Calculated properties

1. Mo₂Te₃S, 2D sheet, biaxial strain ε_∥ = +2.4%: r2SCAN calculated band gap 0.82 eV
2. In₂PSb [P3m1, no. 156], uniaxially strained by +1.5% along [0001]: B3LYP (remark: doubtful: the k-mesh, or the interpolation on it, may be too coarse) calculated band gap 0.53 eV
3. VMoS2Se2 [P3m1], +0.75% biaxial strain in the (0001) plane: PBE+D3(BJ) calculated band gap 0.00 eV
4. ZnSe [P63mc], on the lattice of ZnS: LDA calculated band gap 2.29 eV [measured: unstrained ZnSe (wurtzite, P63mc): band gap 2.83 eV (300 K, direct)]
5. cubic thorium oxide, shear strain of +5.4% between the [001] and [110] directions: PBEsol calculated band gap 4.37 eV [measured: unstrained ThO2 (fluorite (cubic), Fm-3m): band gap 5.4 eV (single crystal, spectroscopic ellipsometry)]
6. CoNi3GeSi3 [Pm], at 6 GPa: PW91 calculated band gap 0.00 eV
7. lithium fluoride [Fm3̄m, no. 225], pressure: 7.5 GPa: PBE0@PBE calculated band gap 13.31 eV [measured: LiF (Fm-3m) at ambient pressure: band gap 13.7 eV (single crystal, optical absorption)]
8. Pb₂HfZrO₆ [P4mm, no. 99]: PBE calculated band gap 2.20 eV